DFT results

compound; symmetry; theory; result; observed
Rb3AgAu2Bi2; C2/m, No. 12; r²SCAN+rVV10; bulk modulus 21 GPa; -
vacancy-ordered double perovskite Cs2PtBr6; Fm-3m; HSE06; "calculated least direct gap 2.28 eV; calculated band gap with spin-orbit coupling 2.21 eV"; optical gap 1.88 eV (powder)
Ru2SeS3; P21; r²SCAN+rVV10; calculated band gap 0.68 eV; -
AgGaSeS; I212121; GGA-PBE; "density 5.03 g/cm³; energy above competing phases 5 meV/atom; cohesive energy 3.19 eV/atom"; -
MnNi3PtCu; C2, No. 5; r²SCAN; formation energy -0.16 eV/atom; -
MgGeAsP; I212121, No. 24; HSE06; calculated band gap 1.96 eV; -
NaEu2Cu2P3; R-3m, No. 166; GGA-PBE; calculated band gap 0.00 eV; -
CsFeZnAs2; Pmma, No. 51; r²SCAN; "largest atomic moment 2.96 μB; magnetisation 0.00 T; size of the spin polarisation at Fermi level 0.0 %; lead of parallel spins over the best other order -328 meV per magnetic atom"; -